Computed values

Task: estimate the HSE result for NbRhCu4 [#216] (at 6 GPa).
Answer: V/N 12 Å³/atom

Task: estimate the r²SCAN result for ordered Mg0.5Cd0.5Cl [#12] (remark: doubtful: it relaxed to a cell whose proportions differ from the given one's by over 8%).
Answer: V/N 27 Å³/atom

Task: estimate the GGA-PBEsol result for HfTiC2 [P4/mmm].
Answer: V/N 11 Å³/atom

Task: estimate the PET-OMat-S (machine-learned potential) result for CaAuSb [#186] (uniaxial [1-100] strain of -2.4%).
Answer: V/N 25 Å³/atom
In the lab, unstrained CaAuSb (P63/mmc) shows a volume of 23.85 Å³/atom (diffraction).

Task: estimate the PBEsol+D3(BJ) result for MgZnS2 [R3m].
Answer: V/N 21 Å³/atom

Q: What does HSE12s give for YCu2GeSi [#107]?
A: The V/N is 16 Å³/atom.

Q: What does PET-OMAD-S (machine-learned potential) give for LaTlS2 [R3m]?
A: The V/N is 28 Å³/atom.

Task: estimate the r²SCAN-L result for CsCl-type InLa [Pm-3m].
Answer: V/N 31 Å³/atom

Task: estimate the rVV10 result for H3SBr [#160].
Answer: V/N 15 Å³/atom

Q: What does GFN1-xTB (tight binding) give for Ga3BAs4 [#160]?
A: The V/N is 21 Å³/atom.

Q: What does GGA-PBEsol give for Zr2PdAl3 [#166]?
A: The V/N is 17 Å³/atom.

Q: What does r²SCAN give for Pt2Cu3 [#12]?
A: The V/N is 13 Å³/atom.

Q: What does vdW-DF2 give for MoMn2Al [#225] ((001) plane strained biaxially by -4.5%)?
A: The V/N is 13 Å³/atom.

Q: What does HISS give for ZnGe4O9 [#5]?
A: The V/N is 11 Å³/atom.

Task: estimate the HSE result for BeZn2STe2 [#186].
Answer: V/N 24 Å³/atom

Q: What does optB88-vdW give for YAgTe2 [P-421m]?
A: The V/N is 30 Å³/atom.

Q: What does GGA-PBEsol give for NiRh3Si8 [Pm-3m]?
A: The V/N is 14 Å³/atom.

Q: What does TM give for C54 titanium disilicide (uniaxial [100] strain of +2.4%)?
A: The V/N is 14 Å³/atom.
When unstrained TiSi2 (Fddd) is measured, the volume is 14.14 Å³/atom (diffraction).

Q: What does EAM (force field) give for W5Mo [#164]?
A: The V/N is 16 Å³/atom.

Task: estimate the GFN1-xTB (tight binding) result for RuCu8 [#139].
Answer: V/N 14 Å³/atom

Task: estimate the TM result for Sc4CS3 [#65].
Answer: V/N 16 Å³/atom

Q: What does GGA-PBEsol give for Al5NAsP2Sb [#8]?
A: The V/N is 20 Å³/atom.

Q: What does r²SCAN give for LaPbS2Cl [#11]?
A: The V/N is 34 Å³/atom.

Task: estimate the GGA-PBEsol result for GaAlIn2SbAs3 [Pmm2].
Answer: V/N 27 Å³/atom

Task: estimate the r²SCAN+D3(BJ) result for HfZrS2Se2 [Cm] (+2% uniaxial strain along [010]).
Answer: V/N 24 Å³/atom

Task: estimate the PBEsol+D3 result for ordered Mg0.75Hg0.25S [#65].
Answer: V/N 18 Å³/atom

Q: What does GGA-PBEsol give for chalcopyrite cadmium silicon diphosphide (uniaxial [100] strain of +0.5%)?
A: The V/N is 21 Å³/atom.

Q: What does r²SCAN give for MoPd3 [R-3m]?
A: The V/N is 15 Å³/atom.

Q: What does SevenNet-l3i5 (machine-learned potential) give for ordered Cs0.5K0.5AgO2 [#5] ((001) plane strained biaxially by -2%)?
A: The V/N is 23 Å³/atom.

Q: What does PET-MAD-S 1.6 (machine-learned potential) give for Y3Sc3CuSi2 [P-62m]?
A: The V/N is 23 Å³/atom.

Q: What does r²SCAN give for Al4Sb3As [R-3m] (at 6 GPa)?
A: The V/N is 21 Å³/atom.

Q: What does r²SCAN give for CuPt-ordered In0.5Al0.5P [#160]?
A: The V/N is 23 Å³/atom.